Calculated properties

We ran BEEF-vdW on Fe2Ge3 [P-4c2] and found that its a-axis lattice constant is 5.582 Å and its unit cell dimension c is 9.047 Å. Experimentally, Fe2Ge3 (P-4c2) has a = 5.585, c = 8.94 Å.
We ran vdW-DF-cx on TiRh [P4/mmm] and found that its μ_spin(Ti) is 0.00 μB.
We ran revPBE on natalyite (NaVSi2O6) and found that its bulk elastic modulus is 107 GPa. Experimentally, NaVSi2O6 (C2/c) has a bulk modulus of 114.7 GPa (single crystal, single-crystal XRD in diamond-anvil cell to 11 GPa).
We ran B3LYP on demicheleite-(I) (BiSI) [Pnma] (remark: it relaxed far from the starting structure) and found that its computed band gap is 2.98 eV. Experimentally, BiSI (Pnma) has a band gap of 1.5 eV (powder, room-temperature diffuse reflectance).
When α-NbO2 [I41/a] is calculated with RPBE, the effective isotropic shear modulus μ is 76.9 GPa, the E_iso is 203 GPa, the orientation-averaged Poisson's ratio is 0.321, the elastic tensor component C11 is 295 GPa, the elastic tensor component C12 is 126 GPa and the elastic tensor component C13 is 137 GPa. In the lab, NbO2 (I41/a) shows a shear modulus of 97.7 GPa (tetragonal, 298 K, Hill average from single-crystal constants, ultrasonic pulse), a Poisson's ratio of 0.319 (tetragonal, 296 K, Hill average from single-crystal constants, ultrasonic pulse), a C11 of 433 GPa (295 K, ultrasonic velocities), a C12 of 93 GPa (single crystal, 293 K) and a C13 of 173 GPa (295 K, ultrasonic velocities).
We ran SCAN on double perovskite Ba2MgWO6 [Fm-3m] and found that its volume per atom is 13.2 Å³/atom. Experimentally, Ba2MgWO6 (Fm-3m) has a volume of 13.35 Å³/atom (diffraction).
When CdMoTeO6 [P-42_1m] is calculated with BLYP, the computed min. direct gap is 3.35 eV. Experimentally, it has a band gap of 3.59 eV (tetragonal).
We ran SCAN on B1 SrSe and found that its effective isotropic shear modulus μ is 31.0 GPa, its E_iso is 76.5 GPa, its orientation-averaged Poisson's ratio is 0.232, its elastic tensor component C11 is 111 GPa, its elastic tensor component C12 is 16.0 GPa and its elastic tensor component C13 is 16.0 GPa.
When pseudobrookite MgTi2O5 is calculated with revPBE+D3, the effective isotropic shear modulus μ is 71.1 GPa, the E_iso is 187 GPa, the orientation-averaged Poisson's ratio is 0.312, the elastic tensor component C11 is 315 GPa, the elastic tensor component C12 is 154 GPa and the elastic tensor component C13 is 104 GPa. When it is measured, the Young's modulus is 250 GPa (298 K).
When rhombohedral Sb2Te3 [R-3m] is calculated with vdW-DF-cx, the effective isotropic shear modulus μ is 24.2 GPa, the E_iso is 60.2 GPa, the orientation-averaged Poisson's ratio is 0.241, the elastic tensor component C11 is 79.8 GPa, the elastic tensor component C12 is 19.5 GPa and the elastic tensor component C13 is 27.1 GPa. Experimentally, it has a shear modulus of 18 GPa (polycrystal, 300 K, resonant ultrasound) and a Young's modulus of 45 GPa (polycrystal, 300 K, resonant ultrasound).
We ran optB86b-vdW on AlO(OH) [Pmn21] and found that its bulk elastic modulus is 168 GPa. Measurements on it find a bulk modulus of 162.9 GPa (single crystal, Brillouin scattering).
We ran vdW-DF-cx on Rh2VSn [I4/mmm] and found that its μ_spin(V) is 1.06 μB.